First-principles data

compound	symmetry	case	functional	result	experimental value
Sc2Zn16Ge	R3m	(12-32) surface	DFT (r2SCAN)	surface energy 1.12 J/m²	-
ScFeSi	Pnma	-	r2SCAN+rVV10	elongation of the equilibrium shape 1; flatness of the equilibrium shape 1.03; share of the equilibrium shape on its main form of face 32 %; mean surface energy of the equilibrium shape 1.979 J/m²; formation energy of a 5 nm particle -0.379 eV per atom; sphericity of the equilibrium shape 0.95	-
tetragonal ErAsSe	#129	-	r2SCAN+rVV10	volume 21.3 Å³ per atom	-
Tb2AgZn	P4/mmm	(103) surface	r2SCAN+rVV10	surface energy 1.42 J/m²	-
orthorhombic Rh2SrO4	#59	-	DFT (r2SCAN)	bulk modulus 136 GPa	-
NiAs-type BeSe	-	-	DFT (r2SCAN)	density 4.92 g/cm³; energy above competing phases 565 meV/atom; cohesive energy 3.54 eV/atom	BeSe (F-43m): cohesive energy 725 kJ/mol, or 3.76 eV per atom (heats of formation); BeSe (zincblende, F-43m): density 4.32 g/cm³ (calculated density)
Mg3HgS4	P-43m	P on S's site	r2SCAN, against HSE06's band edges	defect's classical barrier to capture 0.64 eV; peak energy of the acceptor's emission 1.10 eV	-
FeSbS	P21/c	-	rev-vdW-DF2	volume 16.5 Å³ per atom	volume 16.63 Å³/atom (diffraction)
rhombohedral MnGe2Te4	#166	-	r2SCAN+rVV10	density 6.20 g/cm³; energy above competing phases 4 meV/atom; cohesive energy 3.28 eV/atom; states at Fermi level 0.31 per eV per atom	-
BaAgBi	P63/mmc	-	r2SCAN+rVV10	shear modulus 26 GPa; Young's modulus 65 GPa	-
tetragonal Bi2ZnCa	#129	-	r2SCAN+rVV10	volume 27.1 Å³ per atom	-
tetragonal SnHg2Li5	#139	-	r2SCAN+rVV10	bulk modulus 35 GPa	-